DFT results

Q: What does HSE06 hybrid DFT give for a 2D sheet of Ge4H (with Br for the outermost H)?
A: The calculated energy gap is 0.91 eV.

Task: estimate the LAK result for the (110) zinc-blende ZnS surface (F-43m) (11.6 Å film).
Answer: ionisation energy 6.46 eV
When the (110) surface of ZnS (F-43m) is measured, the ionisation energy is 7.5 eV ((110) face, photoemission).

Task: estimate the PBE+D3 result for AlGa3N4 (P-43m).
Answer: cell volume per atom 11.6 A^3/atom

Task: estimate the MACE-MPA-0 (machine-learned potential) result for NiZnAl4 (I422).
Answer: polycrystalline shear modulus in the Voigt-Reuss-Hill approximation 41.68 GPa, E_VRH 110.8 GPa, single-crystal elastic constant C11 164.1 GPa, single-crystal elastic constant C12 91.05 GPa, single-crystal elastic constant C13 66.25 GPa and single-crystal elastic constant C33 194.3 GPa

Task: estimate the DFT (PBE) result for the neutral H interstitial (H_{i}) in PbMg2S3O12 (P63/m) (36-atom cell).
Answer: net spin magnetic moment per cell 1 Bohr magnetons and largest atomic spin magnetic moment 0.376 Bohr magnetons

Q: What does DFT (PBE) give for MgAlInS4 (Imma)?
A: The static k value is 12.0.

Task: estimate the DFT (PBEsol) result for a (111)-oriented film of copper (Cu) (about 10 Å thick, with Ni for the outermost Cu).
Answer: average nearest-neighbor distance ⟨dNN⟩ 2.480 Å, vertical distance between the top and bottom atoms 8.107 Å and distance from a substituent to the closest unsubstituted atom of the slab 2.467 Å

Task: estimate the DFT (PBEsol) result for a neutral Co antisite on the Ti site (Co_{Ti}) in CuCoTiO4 (Imma) (28-atom cell).
Answer: net spin magnetic moment per cell 0.999 Bohr magnetons and largest atomic spin magnetic moment 0.136 Bohr magnetons

Q: What does r2SCAN meta-GGA give for a neutral Au-on-In antisite in Au2InGa2 (P63/mmc) (30-atom cell)?
A: The average outward movement of the atoms coordinating the defect site is -0.010 Å and the max. displacement of host atoms is 0.042 Å.

Task: estimate the DFT (PBEsol) result for N replacing C (N_{C}) (site 2 of 3) in SnGe2C3 (Cc) (1 in 18).
Answer: calculated widest DOS gap near the Fermi level EF 1.304 eV and calculated energy separation between the highest filled and lowest empty states 0.000 eV

Task: estimate the r2SCAN meta-GGA result for C replacing N (C_{N}) (next to 1 Nb and 1 Ta) in Ta3NbN4O4 (Cm) (12.5% C).
Answer: net spin magnetic moment per cell 1 Bohr magnetons and largest atomic spin magnetic moment 0.306 Bohr magnetons

Q: What does r2SCAN meta-GGA give for Cl replacing Se (Cl_{Se}) (6-fold site) in a sheet of Bi3Se4 (1 in 16) (remark: doubtful)?
A: The near-Fermi-level density of states (DOS, window half-width ≈ 0.4 eV) is 0.251 states/eV per atom.

Q: What does DFT (PBEsol) give for a sheet of ZnI2?
A: The ionisation energy is 5.98 eV.

Task: estimate the r2SCAN meta-GGA result for the (110) surface of Ti2CuAl (Pmmm) (9.2 Å film).
Answer: near-Fermi-level density of states (DOS, window half-width ≈ 0.2 eV) 1.016 states/eV per atom

Task: estimate the PET-MAD-S 1.6 (machine-learned potential) result for GaAlNP (R3m).
Answer: formation energy per atom -0.51 eV atom⁻¹

Task: estimate the DFT (PBEsol) result for the (001) Ag2Cd surface (Immm) (4.5 Å film).
Answer: work function φ 4.30 eV

Task: estimate the DFT (PBEsol) result for a neutral vacant Zn site (Va_{Zn}) in BaMg2Zn2Si3 (P-4m2) (32-atom cell, from the pure elements).
Answer: E_form 1.12 eV

Task: estimate the DFT (PBE) result for a neutral Se-on-W antisite (site 1 of 2) in NbW2MoSe8 (Pmm2) (24-atom cell, from the pure elements) (remark: doubtful: it includes the strain energy of another functional's geometry).
Answer: E_form 4.62 eV

Q: What does r2SCAN meta-GGA give for Ge2CSi7 (P1)?
A: The cell volume per atom is 18.2 A^3/atom.

Q: What does DFT (PBEsol) give for SnSi3O8 (C2)?
A: The cell volume per atom is 15.6 A^3/atom.

Task: estimate the DFT-LDA result for the (001) diamond cubic silicon surface (Fd-3m) (13.6 Å film, hydrogen-capped).
Answer: CBM depth below vacuum 4.01 eV

Q: What does r2SCAN meta-GGA give for In replacing Zn (In_{Zn}) in MgZnO2 (Pmn21) (1 in 8)?
A: The calculated widest DOS gap near the Fermi level EF is 2.042 eV and the calculated energy separation between the highest filled and lowest empty states is 0.000 eV.
In experiments on Mg0.5Zn0.5O (alloy), the band gap is 4.5 eV (film).

Task: estimate the DFT (PBEsol) result for the (110) RuCoAl2 surface (P4/mmm) (4.1 Å film).
Answer: near-Fermi-level density of states (DOS, window half-width ≈ 0.2 eV) 1.354 states/eV per atom, spin polarisation in the vicinity of the Fermi level -43.16 % and largest atomic spin magnetic moment 0.984 Bohr magnetons

Task: estimate the DFT-LDA result for the (110) Fe3NiB2 surface (Fmm2) (5.3 Å film).
Answer: work function φ 4.92 eV

Q: What does DFT (PBEsol) give for a neutral Al antisite on the In site (Al_{In}) in InAl3Sb4 (Amm2) (32-atom cell)?
A: The average outward movement of the atoms coordinating the defect site is -0.114 Å and the max. displacement of host atoms is 0.118 Å.

Task: estimate the HSE06 hybrid DFT result for the (11-20) surface of Al4P2AsSb (R3m) (6.1 Å film) (remark: doubtful: the step to a band edge, which was taken from another method's bands, may not hold here).
Answer: calculated energy gap 0.67 eV

Task: estimate the rVV10 result for a neutral vacant vanadium site (Va_{V}) in VSnTe4 (P2/m) (24-atom cell).
Answer: near-Fermi-level density of states (DOS, window half-width ≈ 0.4 eV) 0.718 states/eV per atom, spin polarisation in the vicinity of the Fermi level 7.69 %, net spin magnetic moment per cell 1.382 Bohr magnetons and largest atomic spin magnetic moment 1.297 Bohr magnetons

Task: estimate the HSE06 hybrid DFT result for Si3Ge3N8 (Pm).
Answer: calculated energy gap 4.83 eV

Task: estimate the r2SCAN meta-GGA result for Mg2Cd2ZnHgTe6 (C2).
Answer: formation energy per atom -0.66 eV atom⁻¹

Task: estimate the DFT (PBE) result for Mo4BCP2 (P-3m1).
Answer: cell parameter a 3.211 Å and lattice constant c 11.49 Å

Task: estimate the DFT (PBEsol) result for the (0001) hcp ruthenium surface (12.7 Å film).
Answer: work function φ 5.14 eV
Measurements on the (0001) surface of Ru (P63/mmc) find a work function of 5.52 eV (single crystal, (0001) face, photoemission).

Q: What does HSE06@PBE give for the (100) HfSnS4 surface (P21) (12.4 Å film)?
A: The CBM depth below vacuum is 5.66 eV.